rhombohedral GeSb<sub>2</sub>Se<sub>2</sub>Te<sub>2</sub> (R3m) by rev-vdW-DF2 -> computed E<sub>g</sub> (direct) 0.387 eV
hexagonal Ga<sub>2</sub>CaP<sub>2</sub> (P6<sub>3</sub>/mmc) by GLLB-SC -> computed E<sub>g</sub> (direct) 1.206 eV
rhombohedral BiTlSe<sub>2</sub> (R-3m) by PBE -> computed E<sub>g</sub> (direct) 0.246 eV
CdHgZn2S4 (Cm) by r²SCAN -> computed E<sub>g</sub> (direct) 1.361 eV
InGaBAs3 (P3m1), (11-20) surface, 7.9 Å film by LDA -> computed E<sub>g</sub> (direct) 0.987 eV
Mo2S3Te (P21/m), sheet, 2 layers by HSE06 -> computed E<sub>g</sub> (direct) 1.843 eV
monoclinic ordered Sr<sub>0.25</sub>Ca<sub>0.75</sub>O(010) surface (C2/m), 5.2 Å film by PBEsol -> computed E<sub>g</sub> (direct) 1.393 eV
cubic TaYBa<sub>2</sub>O<sub>6</sub>(110) surface (Fm-3m), 9.0 Å film by PBE -> computed E<sub>g</sub> (direct) 2.268 eV [experiment: bulk TaYBa2O6 (Fm-3m): band gap = 4.6 eV (powder, diffuse reflectance)]
monoclinic ordered Hf<sub>0.5</sub>Zr<sub>0.5</sub>S<sub>2</sub> (P2/m), two-dimensional (2D) nanosheet, 3 layers by HSE06@PBE -> computed E<sub>g</sub> (direct) 1.963 eV
hexagonal diamond Si (P63/mmc), (0001) surface, 12.7 Å film, hydrogen-capped by HSE06 -> computed E<sub>g</sub> (direct) 1.982 eV [experiment: bulk Si (Fd-3m): smallest direct gap = 3.4 eV (298 K, at Γ)]
monoclinic AlIn<sub>2</sub>P<sub>2</sub>As(010) surface (Cm), 10.3 Å film by PBE0@PBE -> computed E<sub>g</sub> (direct) 2.680 eV
wurtzite InN by rSCAN (remark: doubtful: the gap is so narrow that the bands may be crossed or inverted) -> computed E<sub>g</sub> (direct) 0.081 eV [experiment: band gap = 0.7 eV (photoluminescence)]